First-principles data

Task: estimate the rev-vdW-DF2 result for rhombohedral PbTe3Zr (space group R3m, #160).
Answer: mean atomic volume 32.2 Å³ per atom

Q: What does r2SCAN give for BaSr2Hf3O9 (space group P-3m1)?
A: The mean atomic volume is 14.0 Å³ per atom.

Q: What does PET-OMat-S (machine-learned potential) give for trigonal lanthanum oxyselenide (space group P-3m1, #164) (under biaxial strain of -3% in the (0001) plane)?
A: The mean atomic volume is 20.2 Å³ per atom.
Measurements on unstrained La2O2Se (P-3m1) find a volume of 20.44 Å³/atom (diffraction).

Task: estimate the PBEsol result for orthorhombic CuTi (space group Cmcm, #63).
Answer: mean atomic volume 13.8 Å³ per atom
In experiments on CuTi (P4/mmm), the volume is 14.08 Å³/atom (diffraction).

Task: estimate the MACE-MPA-0 (machine-learned potential) result for orthorhombic HfTe4Ti (space group Cmmm, #65).
Answer: mean atomic volume 30.5 Å³ per atom

Task: estimate the PBEsol result for monoclinic Al2In2N3P (space group Pm, #6).
Answer: mean atomic volume 14.9 Å³ per atom

Q: What does PBE give for Mg2Pb (space group Fm-3m) (at 8 GPa)?
A: The mean atomic volume is 23.6 Å³ per atom.
Experiment gives Mg2Pb (Fm-3m) at ambient pressure a volume of 26.62 Å³/atom (diffraction).

Q: What does PET-MAD-S 1.6 (machine-learned potential) give for double perovskite barium yttrium tantalate (space group Fm-3m, #225)?
A: The mean atomic volume is 15.1 Å³ per atom.

Q: What does PBE+D3(BJ) give for AlSn (space group C2/m)?
A: The mean atomic volume is 22.2 Å³ per atom.

Q: What does PET-OMat-S (machine-learned potential) give for hexagonal Ba3FeN3 (space group P6_3/m, #176)?
A: The mean atomic volume is 23.8 Å³ per atom.

Task: estimate the PET-OMAD-S+D3(BJ) (machine-learned potential) result for Al4Se3S (space group P3m1).
Answer: mean atomic volume 22.6 Å³ per atom

Q: What does MEAM (force field) give for cubic iron (space group Fm-3m, #225)?
A: The mean atomic volume is 11.8 Å³ per atom.
As measured, Fe (Fm-3m) has a volume of 11.58 Å³/atom (diffraction).

Task: estimate the PBEsol result for orthorhombic FeNi7 (space group Cmmm, #65).
Answer: mean atomic volume 10.5 Å³ per atom

Q: What does LDA give for stannite Cu2ZnGeSe4 (space group I-42m)?
A: The mean atomic volume is 20.7 Å³ per atom.
Experiment gives Cu2ZnGeSe4 (I-42m) a volume of 21.73 Å³/atom (diffraction).

Task: estimate the SevenNet-0 (machine-learned potential) result for trigonal Ga3N6Sc2Y (space group P3m1, #156).
Answer: mean atomic volume 11.2 Å³ per atom

Task: estimate the LDA result for rhombohedral AlFeO3 (space group R3c, #161) (remark: not the ground state).
Answer: mean atomic volume 9.0 Å³ per atom
In experiments on AlFeO3 (Pna21), the volume is 9.85 Å³/atom (298 K, diffraction).

Task: estimate the PBE result for cubic Br6PTl3 (space group Fm-3m, #225).
Answer: mean atomic volume 36.1 Å³ per atom

Q: What does SevenNet-0 (machine-learned potential) give for hexagonal F6Na2Th (space group P-62m, #189)?
A: The mean atomic volume is 13.6 Å³ per atom.

Task: estimate the MACE-MPA-0 (machine-learned potential) result for orthorhombic AsBrV (space group Cmmm, #65) (under 3 GPa).
Answer: mean atomic volume 21.8 Å³ per atom

Task: estimate the PBE result for A15 vanadium-gallium (space group Pm-3n, #223).
Answer: mean atomic volume 13.7 Å³ per atom

Task: estimate the rigid-ion Morse (force field) result for tausonite (strontium titanate) (under biaxial strain of +1.5% in the (001) plane).
Answer: mean atomic volume 12.3 Å³ per atom
When unstrained SrTiO3 (Pm-3m) is measured, the volume is 11.91 Å³/atom (diffraction).

Q: What does PET-MAD-S 1.6 (machine-learned potential) give for tetragonal Co4Hf4Si7 (space group I4/mmm, #139) (under biaxial strain of -3% in the (001) plane)?
A: The mean atomic volume is 13.0 Å³ per atom.

Q: What does PET-OMAD-S (machine-learned potential) give for cubic GaHg (space group P2_13, #198)?
A: The mean atomic volume is 21.4 Å³ per atom.

Task: estimate the PET-OMat-S (machine-learned potential) result for cubic AuGePd2 (space group Fm-3m, #225).
Answer: mean atomic volume 16.3 Å³ per atom